C [#227], +1.6% biaxial strain in the (001) plane, other dimensions held; GW (G₀W₀@PBE); theoretical band gap E_g: 5.0 eV; vs expt.: unstrained C (diamond, Fd-3m): band gap = 5.47 eV (300 K)
Ca1 Mg2 Sb2 [#12]; PET-OMAD-S (machine-learned potential); bulk elastic modulus: 40 GPa
rock-salt SrSe [#225], -2.4% uniaxial strain along [110]; r2SCAN+D3(BJ) (remark: doubtful); average electron effective mass: 0.39 mₑ
C15 SrPd2; WC; theoretical band gap E_g: 0.0 eV
rock-salt RbI [Fm-3m], at 4 GPa; PBE; hole conductivity effective mass (directional harmonic mean): 0.794 mₑ
RuRhAl2 [P4/mmm], 2 + 2 superlattice; PBE; mean atomic volume: 14 Å³/atom
2H delafossite CuInO2; PBEsol; mean atomic volume: 14 Å³/atom; vs expt.: CuInO2 (R-3m): volume = 13.60 Å³/atom (diffraction)
rock-salt AgBr, at 8 GPa; PBEsol; unit-cell edge length a: 5.463 Å; calculated density: 7.648 g/cc; average nearest-neighbor distance: 2.732 Å; d_min(Br–first shell): 2.732 Å; d_max from Br to its first coordination shell: 2.732 Å; volume change: -10.68 %; vs expt.: AgBr (bromyrite, Fm-3m) at ambient pressure: density = 6.473 g/cm³ (298 K); AgBr (fcc, Fm-3m) at ambient pressure: a = 5.77 Å